Simulation summary

We ran DFT (PBEsol) on a sheet of FeTe (remark: without LO-TO splitting) and found that its highest Γ-point phonon frequency is 278 cm^-1.
When MgZnO₂ (magnesium zinc oxide) (space group R3m, rhombohedral) ((0001) in-plane biaxial strain of +1.2%) is calculated with rigid-ion Morse (force field), the volume per atom is 12.0 A^3/atom.
We ran PW91 on HfOS₃Zr (space group Immm, orthorhombic) (Imm2 configuration, 57% heteroatomic pairs) (remark: doubtful: it includes the strain energy of another functional's geometry) and found that its energy relative to the ordered Amm2 structure is 101.1 meV per atom.
We ran PET-OMat-S (machine-learned potential) on Mn₂SeTe (space group R-3m, rhombohedral) (under +1.2% shear between [11-20] and [1-100]) and found that its E_strained − E_unstrained is 0.236 meV per atom and its τ is 0.298 GPa.
When B₂N₃Sc (space group R32, rhombohedral) is calculated with r2SCAN+D3(BJ), the volume per atom is 11.3 A^3/atom.
When Ga₄AlAs₅ (gallium aluminum arsenide) (space group I-4, tetragonal) is calculated with PBE0@PBE, the theoretical direct band gap is 2.138 eV. As measured, Al0.2Ga0.8As (alloy, F-43m) has a band gap of 1.76 eV (film, low temperature, -400 mV bias, photocurrent onset).
We ran DFT-LDA on Li2TaNbO6 (space group P4/mmm) and found that its formation energy is -2.89 eV per atom.
We ran DFT (PBE) on 3C-CSi (at a pressure of 10 GPa) and found that its volume per atom is 10.1 A^3/atom. Experiment gives CSi (F-43m) at ambient pressure a volume of 10.35 Å³/atom (diffraction).
We ran DFT (PBEsol) on the Co-Al compound CoAl (space group R-3m, rhombohedral) (uniaxial strain ε = -1.5% along [11-20]) and found that its theoretical band gap is 0.00 eV. Experiment gives unstrained CoAl (Pm-3m) a band gap of 0 eV (metallic, no gap).
We ran PBE0@PBE on SrSnO₂ (strontium tin oxide) (space group P4mm, tetragonal) and found that its theoretical band gap is 2.00 eV.
We ran DFT-LDA on the Pd-Sn compound Pd₃Sn (space group Pmmn, orthorhombic) (remark: doubtful: it includes the strain energy of another functional's geometry) and found that its formation energy is -0.51 eV per atom.
When C₄CdN₄S₄Zn (space group I-4, tetragonal) (uniaxial strain ε = -1.2% along [001]) is calculated with DFT (PBEsol), the mean lateral strain ε_lat is 0.255 %.
When Pb₃Ge₅ (lead germanide) (space group Cm, monoclinic) is calculated with r2SCAN meta-GGA (remark: doubtful: it includes the strain energy of another functional's geometry), the formation energy is 0.24 eV per atom.
When S₇Se₃Sn₅ (space group P3m1, trigonal) (P3m1 configuration, 20% heteroatomic pairs) is calculated with DFT-LDA (remark: doubtful: it includes the strain energy of another functional's geometry), the energy per atom referenced to the P3m1-ordered phase with 30% unlike pairs is 0.143 meV per atom.
When BN₂Sb (space group Cm, monoclinic) is calculated with r2SCAN+rVV10 (remark: doubtful: so small a gap may close between the k-points), the theoretical band gap is 0.03 eV.
When the La-Ag-Pb compound LaAgPb₅ (space group P4/mmm, tetragonal) ((001) in-plane biaxial strain of +0.75%) is calculated with DFT (PBEsol), the density of states within about 0.2 eV of the Fermi energy is 0.450 states/eV per atom and the mean in-plane stress (negative in compression) is 0.257 GPa.
When F₆In₂Si (space group Fm-3m, cubic) is calculated with DFT-LDA (remark: without LO-TO splitting), the highest Γ-point phonon frequency is 728 cm^-1.
When WMoO₆ (tungsten molybdenum oxide) (space group Pm, monoclinic) (uniaxial strain ε = +1.2% along [010]) is calculated with PBE0@PBE, the theoretical direct band gap is 4.507 eV.
When C₃Nb₃SiTi (space group P3m1, trigonal) is calculated with DFT (PBE), the density of states within about 0.4 eV of the Fermi energy is 0.397 states/eV per atom.
We ran PW91 on the Ag-Tl compound AgTl₄ (space group Im-3m, cubic) (at a pressure of 2 GPa) and found that its theoretical band gap is 0.00 eV.
We ran PBE+D3(BJ) on AgBr₂F₂Sb (space group P4mm, tetragonal) ((001) in-plane biaxial strain of -0.5%) and found that its theoretical band gap is 0.00 eV.
When PbLaFe2O6 (space group R32) is calculated with DFT (PBEsol), the lattice parameter a is 5.406 Å, the cell parameter along the c axis is 13.18 Å, the volumetric mass density is 8.270 g/cm^3 and the mean nearest-neighbour distance is 2.043 Å.
We ran PET-MAD-S 1.6 (machine-learned potential) on AlAs₆Ga₆Sb (space group Cm, monoclinic) (at a pressure of 2 GPa) and found that its volume per atom is 23.0 A^3/atom.
We ran DFT (PBEsol) on a 2D sheet of CeLaTe₆ (cerium lanthanum telluride) (both in-plane lattice constants changed by -0.5%) (remark: doubtful) and found that its density of states within about 0.2 eV of the Fermi energy is 0.726 states/eV per atom, its spin polarization near the Fermi level is 64.30 % and its maximum site-projected spin moment is 0.583 Bohr magnetons.